Calculated properties

* Zn6S5O (Pm): HSE06 V/N 18.5 Å³ per atom
* V7Pt (I4/mmm): MS1 V/N 13.3 Å³ per atom
* Ca2AuIn (P4/mmm): TPSS V/N 26.0 Å³ per atom
* RbNa2CuSe2 (I4mm): PBEsol V/N 30.1 Å³ per atom
* LaCoP (I4_1md), (001) in-plane biaxial strain of -0.8%: PBEsol V/N 18.0 Å³ per atom
* PbS2 (Pnnm): optB88-vdW V/N 29.3 Å³ per atom
* ordered NiGa0.5Al0.5 (Fm-3m): PBEsol V/N 11.8 Å³ per atom
* Li2TlPO4 (I-42m), -1.5% strain applied along the [100] axis: r2SCAN V/N 12.5 Å³ per atom
* CaH2CdO2Cl2 (P3m1): HSE06 V/N 15.9 Å³ per atom
* BeZnGe2As4 (I-4), -1% strain applied along the [110] axis: r2SCAN V/N 21.0 Å³ per atom
* ordered Ba0.5Ca0.5LiP (P-3m1): PBEsol V/N 21.4 Å³ per atom
* Ge3SSe2 (C2/c): r²SCAN+rVV10 V/N 21.0 Å³ per atom
* Zn2Si (Fm-3m): PET-MAD-S 1.6 (machine-learned potential) V/N 16.9 Å³ per atom
* TaZrCN (Pmm2): PET-OMat-S (machine-learned potential) V/N 11.7 Å³ per atom
* RuPtGa2 (Fm-3m): vdW-DF-C09 V/N 14.1 Å³ per atom
* KScSe2 (P-3m1): PET-OMAD-S (machine-learned potential) V/N 25.6 Å³ per atom
* MgYSn2 (P4/mmm): SCAN V/N 24.4 Å³ per atom
* ScMnRh2 (P4/mmm): optPBE-vdW V/N 15.4 Å³ per atom
* RbCd4P2As (P4/mmm): MS1 V/N 26.4 Å³ per atom
* ordered Al2SnTe0.5S0.5 (I-4): r2SCAN V/N 27.5 Å³ per atom
* Cs2TeS2 (Cmc21): HISS V/N 37.0 Å³ per atom
* Ti2N2Se (P-3m1): PET-OMat-S (machine-learned potential) V/N 13.1 Å³ per atom
* 3R-cuprous aluminate, (10-10) in-plane biaxial strain of +1%: r2SCAN V/N 10.0 Å³ per atom [experiment: unstrained CuAlO2 (R-3m): volume 10.04 Å³/atom (diffraction)]
* Ta2Nb3Ge (R-3m): r²SCAN+SOC V/N 17.8 Å³ per atom
* Ag3Al2GaO6 (C2/m): PBEsol V/N 11.3 Å³ per atom
* ilmenite-type cadmium metastannate: WC V/N 13.2 Å³ per atom
* TiPtSSe3 (P3m1): optB88-vdW V/N 22.0 Å³ per atom
* SnGe2Se6 (C2/m): r²SCAN+rVV10 (remark: doubtful: it relaxed to a cell whose proportions differ from the given one's by over 8%) V/N 24.6 Å³ per atom
* La3YS6 (P3m1), -1.5% biaxial strain in the (11-20) plane: PBEsol V/N 24.5 Å³ per atom
* ordered Sr0.5Ca0.5SO4 (P-3m1): MACE-MPA-0 (machine-learned potential) V/N 15.5 Å³ per atom
* δ-Pd2Al3 (P-3m1), -1% biaxial strain in the (11-20) plane: EAM (force field) V/N 18.3 Å³ per atom
* SrAgZn2Ga (Imm2): SOGGA11 V/N 23.2 Å³ per atom